Calculated properties

Q: What does rVV10 give for Co3NiSe7S (Cm)?
A: The heat of formation is -0.29 eV/atom.

Task: estimate the mBEEF result for BaMg$_{5}$Ga$_{2}$ (Immm, #71) (remark: doubtful: it includes the strain energy of another functional's geometry).
Answer: heat of formation -0.24 eV/atom

Q: What does GGA-PBEsol give for Ga$_{5}$AlP$_{5}$Sb (Pmm2, #25)?
A: The heat of formation is -0.34 eV/atom.

Task: estimate the r²SCAN result for Pd$_{7}$Sn$_{4}$Pb$_{4}$ (Pm, #6).
Answer: heat of formation -0.34 eV/atom

Task: estimate the r²SCAN result for YWO$_{4}$ (Cmmm, #65).
Answer: heat of formation -2.82 eV/atom

Task: estimate the GGA-PBEsol result for baddeleyite-type TaNO.
Answer: heat of formation -2.07 eV/atom

Task: estimate the GGA-PBEsol result for Y$_{4}$PdNi (C2/c, #15).
Answer: heat of formation -0.38 eV/atom

Task: estimate the MS-PBEl result for Sr$_{2}$Au (Pnnm, #58) (remark: doubtful: it includes the strain energy of another functional's geometry).
Answer: heat of formation -0.55 eV/atom

Q: What does r²SCAN give for Sr4O3F2 (C2/m)?
A: The heat of formation is -3.35 eV/atom.

Task: estimate the MACE-MPA-0 (machine-learned potential) result for Ta$_{9}$Mo (C2/m, #12).
Answer: heat of formation -0.03 eV/atom

Q: What does PET-OMAD-S (machine-learned potential) give for Zr$_{2}$Ta$_{4}$Mo$_{2}$SiGe$_{3}$ (C2, #5)?
A: The heat of formation is -0.44 eV/atom.

Task: estimate the TM result for Sc$_{6}$GeS$_{5}$ (C2/m, #12) (remark: doubtful: it includes the strain energy of another functional's geometry).
Answer: heat of formation -1.84 eV/atom

Q: What does r²SCAN give for Au2Ag7 (P-31m)?
A: The heat of formation is -0.04 eV/atom.

Task: estimate the PET-OMAD-S (machine-learned potential) result for Sn$_{2}$GeTe$_{3}$Se (Cm, #8).
Answer: heat of formation -0.19 eV/atom

Task: estimate the BEEF-vdW result for Zr5TiN (Cm).
Answer: heat of formation -0.48 eV/atom

Task: estimate the r²SCAN result for Pd2PtZn2O8 (C2/m).
Answer: heat of formation -0.89 eV/atom

Q: What does r²SCAN+SOC give for Ga$_{2}$AlSb$_{3}$ (P6$_{3}$mc, #186) (remark: doubtful: it includes the strain energy of another functional's geometry)?
A: The heat of formation is -0.23 eV/atom.

Task: estimate the PET-OMat-S (machine-learned potential) result for Y6CoBi2 (P-62m).
Answer: heat of formation -0.48 eV/atom

Task: estimate the GGA-PBEsol result for β′-TiCu$_{4}$.
Answer: heat of formation -0.10 eV/atom
When TiCu4 (Pnma) is measured, the formation enthalpy is -27.65 kJ/mol (calorimetry).

Q: What does OFR2 give for KNaLiAu3P2 (R3m)?
A: The heat of formation is -0.43 eV/atom.

Q: What does r²SCAN give for Ca$_{6}$SnSiO$_{2}$ (I4/mmm, #139)?
A: The heat of formation is -1.72 eV/atom.

Task: estimate the GAM result for Mg$_{2}$SbAsTe$_{4}$Br$_{2}$ (Cm, #8).
Answer: heat of formation -0.41 eV/atom

Task: estimate the r²SCAN-L result for Ti2SiAsTe2 (P-4m2) (remark: doubtful: it includes the strain energy of another functional's geometry).
Answer: heat of formation -0.64 eV/atom

Task: estimate the r²SCAN result for Ta$_{2}$NbMo$_{5}$ (I4/mmm, #139).
Answer: heat of formation -0.16 eV/atom

Task: estimate the WC result for Rh5LuLaB4 (Fmm2) (remark: doubtful: it includes the strain energy of another functional's geometry).
Answer: heat of formation -0.70 eV/atom

Q: What does rVV10 give for a sheet of HfZr$_{2}$S$_{3}$Se$_{3}$ (R3, #146) (1 monolayer)?
A: The heat of formation is -1.41 eV/atom.

Task: estimate the r²SCAN result for BaSrPdAl (R3m, #160).
Answer: heat of formation -0.48 eV/atom

Q: What does HSE give for Sr$_{4}$Te$_{3}$ (R$\bar{3}$m, #166) (remark: doubtful: it includes the strain energy of another functional's geometry)?
A: The heat of formation is -1.62 eV/atom.

Task: estimate the GGA-PBEsol result for Ra2TeF2 (I4/mmm).
Answer: heat of formation -2.95 eV/atom

Task: estimate the LDA result for CrGeO$_{4}$ (I4$_{1}$md, #109).
Answer: heat of formation -2.10 eV/atom

Task: estimate the HSE result for TaRh$_{2}$ (Cmcm, #63) (remark: doubtful: it includes the strain energy of another functional's geometry).
Answer: heat of formation -0.73 eV/atom

Q: What does r²SCAN+rVV10 give for PtNi2Si3 (R3m) (remark: doubtful: it includes the strain energy of another functional's geometry)?
A: The heat of formation is -0.39 eV/atom.